{"formula": "ordered Mg₃Ga₀.₅Al₀.₅", "sg": "P4/mmm", "case": "substitutional lead on the aluminum site, 1/4 substitution", "xc": "DFT (PBEsol)", "density of states within about 0.4 eV of the Fermi level [states/eV per atom]": 0.401}
{"formula": "Zr₃Ti₄NiSi₈", "sg": "Pm", "xc": "r²SCAN+SOC", "density of states within about 0.4 eV of the Fermi level [states/eV per atom]": 0.445}
{"formula": "V₂GeO₆", "sg": "C2/m", "case": "(100) face, 13.8 Å thick", "xc": "DFT (PBEsol)", "surface energy [J/m²]": 0.49}
{"formula": "gittinsite (CaZrSi₂O₇)", "case": "substitutional bismuth on the silicon site, 1/6 substitution", "xc": "HSE06 hybrid DFT", "lattice constant a [Å]": 6.922, "lattice constant b [Å]": 8.848, "lattice constant c [Å]": 4.792, "mean distance from the doped site to its 4 nearest neighbours [Å]": 2.086, "change in volume per atom [%]": 4.859}
{"formula": "La₂Rh₂Au", "sg": "Cmmm", "xc": "MACE-MPA-0 (machine-learned potential)", "remark": "without LO-TO splitting", "top optical phonon [cm⁻¹]": 134}
{"formula": "MgBe₂N₂", "sg": "P3̄m1", "case": "(101̄1) face, 11.4 Å thick", "xc": "PBEsol+D3", "remark": "doubtful: it includes the strain energy of another functional's geometry", "surface energy [J/m²]": 2.03}
{"formula": "ordered Zr₀.₅Ti₀.₅CuSi₂", "sg": "P4mm", "case": "neutral copper on the zirconium site, 32-atom supercell, referenced to the pure elements", "xc": "DFT-LDA", "remark": "doubtful: it includes the strain energy of another functional's geometry", "defect formation energy [eV]": 4.13}
{"formula": "Y₂HfN₃", "sg": "P3̄m1", "case": "(112̄0) face, 10.0 Å thick", "xc": "r²SCAN+SOC", "work function [eV]": 2.89}
{"formula": "YSc₂ZrSb₂", "sg": "I4mm", "case": "substitutional niobium on the zirconium site, 1/5 substitution", "xc": "r2SCAN meta-GGA", "substitution energy [eV]": 1.44}
{"formula": "Au₈Zn₂Sn", "sg": "C2/m", "case": "(100) face, 21.2 Å thick", "xc": "DFT (PBEsol)", "density of states within about 0.2 eV of the Fermi level [states/eV per atom]": 0.282}
{"formula": "Mg2C3", "sg": "C2/m", "xc": "HSE06 hybrid DFT", "lattice constant a [Å]": 4.782, "lattice constant b [Å]": 4.665, "lattice constant c [Å]": 5.010, "β of the conventional cell [°]": 104.5, "observed": "a = 4.831, b = 4.7 Å (synchrotron powder X-ray diffraction, on the paper's own axes)"}
{"formula": "scheelite-type YVO₄", "case": "(101) face, 9.1 Å thick", "xc": "HSE06 hybrid DFT", "surface energy [J/m²]": 0.93}
{"formula": "PtSiS", "case": "(100) film, thickness of about 9 Å, with substitution of the outermost S by Te", "xc": "HSE06 hybrid DFT", "calculated smallest direct gap [eV]": 0.648}
{"formula": "Cd3Zn5Se8", "sg": "Pmm2", "case": "neutral Zn-on-Cd antisite (site 2 of 3), 32-atom cell, from the pure elements", "xc": "r2SCAN meta-GGA", "defect formation energy [eV]": -0.18}
{"formula": "Pd6Sn2Si", "sg": "P-62m", "case": "(10-10) surface, 6.0 Å film", "xc": "DFT (PBEsol)", "work function [eV]": 4.64}
{"formula": "RhPt8", "sg": "I4/mmm", "xc": "optB86b-vdW", "remark": "doubtful: it includes the strain energy of another functional's geometry", "energy of formation [eV per atom]": 0.00}
{"formula": "Eu₂CN₂Cl₂", "sg": "C2/m", "case": "(100) face, 9.4 Å thick", "xc": "HSE12", "calculated band gap [eV]": 2.49}
{"formula": "MgGaAlO₄", "sg": "C2/m", "case": "neutral vacant oxygen site (next to 3 Ga and 2 Mg), 42 atoms/cell", "xc": "TASK", "calculated widest gap near the Fermi level [eV]": 4.288, "calculated gap between filled and empty levels [eV]": 4.288}
{"formula": "Sr₂PdSn₃", "sg": "Fmmm", "case": "substitutional platinum on the palladium site, 1/4 substitution", "xc": "DFT (PBEsol)", "substitution energy [eV]": -0.10}
{"formula": "AuCu3", "sg": "Pmmm", "xc": "r2SCAN meta-GGA", "density of states within about 0.4 eV of the Fermi level [states/eV per atom]": 0.283}
{"formula": "BaZn₂AlSn", "sg": "I4mm", "case": "substitutional indium on the aluminum site, 1/5 substitution", "xc": "MACE-MPA-0 (machine-learned potential)", "substitution energy [eV]": -0.23}
{"formula": "Ca₆ZnAl", "sg": "C2/m", "case": "neutral interstitial zinc, 32 atoms/cell", "xc": "BEEF-vdW", "density of states within about 0.4 eV of the Fermi level [states/eV per atom]": 0.859}
{"formula": "ReSSe", "sg": "I4̄m2", "case": "substitutional bromine on the sulfur site, 1/8 substitution", "xc": "LDA+SOC", "remark": "doubtful: the moment doesn't fit the electron count, so bands are partly filled on this k-mesh", "net spin moment of the cell [μB]": 0.782, "largest spin moment on one atom [μB]": 0.182, "largest orbital moment on one atom, in size [μB]": 0.037}
{"formula": "Ti₂TaRu₄Al", "sg": "R3m", "case": "neutral titanium on the aluminum site, 32-atom supercell, referenced to the pure elements", "xc": "DFT (PBEsol)", "defect formation energy [eV]": 0.57}